First-principles data

Q: What does GGA-PBEsol give for Ga3AlAs4 (space group Cm)?
A: The atomic volume is 23 Å³ per atom.

Task: estimate the GGA-PBE result for a sheet of InSb3Se2Te4 (on the lattice of BiSb3Se2Te4) (remark: doubtful).
Answer: valence band maximum below the vacuum level 5.0 eV

Q: What does rSCAN give for Ba2CaWO6 (space group I4/m) ((110) plane strained biaxially by -4.5%, remaining dimensions unchanged)?
A: The calculated electronic band gap is 3.1 eV.
Experimentally, unstrained Ba2CaWO6 (I4/m) has an optical gap of 3.6 eV (at room temperature, from the onset of optical absorption).

Task: estimate the LDA result for VAg3 (space group Pm-3m) (uniaxial strain ∥ [111]: -1%).
Answer: net magnetic moment μ 0.8 Bohr magnetons per atom

Q: What does GGA-PBE give for ZrSi2N4 (space group R3m) ((0001) plane strained biaxially by +3.6%, remaining dimensions unchanged)?
A: The calculated lowest direct band-gap energy E_dir is 2.039 eV.

Task: estimate the GGA-PBEsol result for SnS (space group Pnma).
Answer: Hill shear modulus 24.61 GPa, polycrystalline Young's modulus (Hill) 60.86 GPa, isotropic Poisson ratio (VRH) 0.236, aggregate compressional wave velocity V_P 3.656 km/s and aggregate shear-wave velocity V_S 2.149 km/s
Experiment gives SnS (Pnma) a shear modulus of 23.1 GPa (at room temperature, from the speeds of sound, on a sintered polycrystal), a Young's modulus of 39.6 GPa (ultrasonic pulse echo), a Poisson's ratio of 0.251 (polycrystal, 97% dense, ultrasonic longitudinal and transverse speeds), a longitudinal speed of sound of 3715 m/s (ultrasonic pulse echo) and a transverse speed of sound of 1701 m/s, or 1.701 km/s (ultrasonic pulse echo).

Task: estimate the GGA-PBE result for WTeO6 (space group Pmmn) (remark: doubtful: it includes the strain energy of another functional's geometry).
Answer: formation energy -1.1 eV atom⁻¹

Q: What does MACE-MPA-0 (machine-learned potential) give for Cs3NbO8 (space group I-42m)?
A: The Hill shear modulus is 12.37 GPa, the polycrystalline Young's modulus (Hill) is 32.79 GPa, the single-crystal elastic constant C11 is 58.56 GPa, the single-crystal elastic constant C12 is 20.75 GPa, the single-crystal elastic constant C13 is 17.94 GPa and the single-crystal elastic constant C33 is 52.21 GPa.

Task: estimate the HSE06@PBE result for AlTaO4 (space group P2/c).
Answer: calculated electronic band gap 5.6 eV

Task: estimate the GGA-PBEsol result for Cu3Au-type Pt3Sn.
Answer: min. optical phonon freq. at Γ (imag. as negative) 90.79 cm-1

Task: estimate the GGA-PBE result for Ga2Al2GeO8 (space group C2/m) (uniaxially strained by +2.4% along [001], zero transverse strain) (remark: doubtful).
Answer: harmonic mean of the directional hole effective masses 3.494 m_e

Q: What does PET-OMAD-S (machine-learned potential) give for rock-salt AgCl (space group Fm-3m)?
A: The Hill shear modulus is 7.98 GPa, the polycrystalline Young's modulus (Hill) is 22.80 GPa, the single-crystal elastic constant C11 is 75.25 GPa, the single-crystal elastic constant C12 is 42.50 GPa, the single-crystal elastic constant C44 is 4.71 GPa and the isotropic Poisson ratio (VRH) is 0.429.
In experiments on it, the shear modulus is 7.94 GPa (rock salt, 295 K, Hill average of single-crystal elastic constants, ultrasonic pulse), the Young's modulus is 20 GPa, the C11 is 60.1 GPa (NaCl type, single crystal, 298 K), the C12 is 36.11 GPa (NaCl type, single crystal, 300 K, adiabatic), the C44 is 6.2 GPa (295 K) and the Poisson's ratio is 0.415 (rock salt, 293 K, Hill average of single-crystal constants, ultrasonic pulse).

Q: What does HSE06@PBE give for GaPSe4 (space group I-4) (under biaxial strain of -2.4% in the (001) plane)?
A: The calculated electronic band gap is 2.3 eV.

Q: What does GGA-PBEsol give for alpha-BaSnP2O8?
A: The calculated lowest direct band-gap energy E_dir is 4.037 eV.
Experimentally, it has an optical gap of 3.65 eV (UV absorption edge, UV-Vis absorption).

Q: What does SCAN give for MgNiAsCl (space group P-6m2) (remark: doubtful)?
A: The maximum atom-resolved spin moment is 1.206 Bohr magnetons.

Task: estimate the GGA-PBE result for Zn2SnGeO6 (space group R3).
Answer: Hill shear modulus 82.08 GPa, polycrystalline Young's modulus (Hill) 213.6 GPa, single-crystal elastic constant C11 320.6 GPa, single-crystal elastic constant C12 142.1 GPa and single-crystal elastic constant C13 109.4 GPa

Task: estimate the LAK result for WC-type NbN (space group P-6m2).
Answer: atomic volume 11 Å³ per atom
Measurements on NbN (P-6m2) find a volume of 10.44 Å³/atom (diffraction).

Q: What does SevenNet-0 (machine-learned potential) give for TiVO4 (space group I-4m2) (remark: without LO-TO splitting)?
A: The ω_max(Γ) is 482 cm-1.

Task: estimate the r²SCAN result for PbSi5Ge4C2 (space group Cm).
Answer: DOS near E_F (about ±0.4 eV) 0.088 states/eV per atom

Q: What does LDA give for SiC (space group P3m1)?
A: The DOS near E_F (about ±0.4 eV) is 0.117 states/eV per atom.

Task: estimate the GGA-PBEsol result for Hf2GeSiO8 (space group I-4m2) (+3% shear strain between [110] and [001]).
Answer: electron effective mass 0.55 m_e

Task: estimate the GGA-PBE result for Li2PbSn (space group P4/mmm).
Answer: atomic volume 22 Å³ per atom

Q: What does GGA-PBE give for Li2CoTiO4 (space group P2/m) (remark: doubtful: it includes the strain energy of another functional's geometry)?
A: The formation energy is -2.1 eV atom⁻¹.

Task: estimate the GW (G0W0@PBE) result for cubic BiF3.
Answer: calculated electronic band gap 5.6 eV

Task: estimate the r²SCAN result for Cu4CrF7 (space group R3m).
Answer: maximum atom-resolved spin moment 2.940 Bohr magnetons

Task: estimate the PBE+rVV10L result for cubic perovskite PbSnO3 (space group Pm-3m) (remark: without LO-TO splitting).
Answer: ω_max(Γ) 655 cm-1

Task: estimate the MACE-MPA-0 (machine-learned potential) result for HfRuTi2O8 (space group C2/m).
Answer: Hill shear modulus 83.09 GPa, polycrystalline Young's modulus (Hill) 219.5 GPa, isotropic Poisson ratio (VRH) 0.321, aggregate compressional wave velocity V_P 7.151 km/s, aggregate shear-wave velocity V_S 3.673 km/s and Debye characteristic temperature from elastic data 545.6 K

Task: estimate the HSE06@PBE result for a sheet of Bi3SbTe6 (+2.4% uniaxial strain along a shortest lattice vector).
Answer: E_vac − E_CBM 4.4 eV

Task: estimate the GGA-PBE result for Mg2CdZnO4 (space group P4/mmm) (under biaxial strain of +2% in the (110) plane).
Answer: atomic volume 11 Å³ per atom

Task: estimate the GGA-PBEsol result for Al2NP (space group R3m) (under biaxial strain of -3% in the (0001) plane) (remark: without LO-TO splitting).
Answer: ω_max(Γ) 642 cm-1

Q: What does GGA-PBE give for CaLa2Zr (space group P-3m1)?
A: The formation energy is 0.2 eV atom⁻¹.

Task: estimate the r²SCAN+D3(BJ) result for Mo2S3Se (space group P3m1).
Answer: calculated lowest direct band-gap energy E_dir 0.999 eV